formula  symmetry  case  functional  remark  highest zone-center phonon frequency [cm-1]  expt.
LaNbO$_4$  P2$_1$/c, #14  -  DFT-PBEsol  without LO-TO splitting  798  LaNbO4 (C2/c): highest zone-centre phonon 803 cm⁻¹ (at room temperature, by Raman spectroscopy, on a polycrystal)
zinc-blende GaAs  -  +3.6% [111] uniaxial strain, lateral dimensions fixed  DFT (LDA)  without LO-TO splitting  264  unstrained GaAs (F-43m): highest zone-centre phonon 269 cm⁻¹ (far-infrared ellipsometry)
Cs$_2$AgF$_3$  Immm, #71  -  DFT (r2SCAN)  without LO-TO splitting  236  -
MoNi$_2$Ga  P4/mmm, #123  -  BEEF-vdW  without LO-TO splitting  238  -
CoSi$_2$  I4/mcm, #140  P = 6 GPa  GFN1-xTB (tight binding)  without LO-TO splitting  406  -
In$_7$PAs$_6$  R3m, #160  P = 2 GPa  CHGNet 0.3.0 (machine-learned potential)  without LO-TO splitting  222  -
ordered Al$_{0.25}$In$_{0.75}$P  Pm$\bar{3}$m, #221  -  DFT (LDA)  without LO-TO splitting  292  -
ScRh$_2$NiB  P4/mmm, #123  -3% (110) biaxial strain  hybrid DFT (HSE06)  without LO-TO splitting  690  -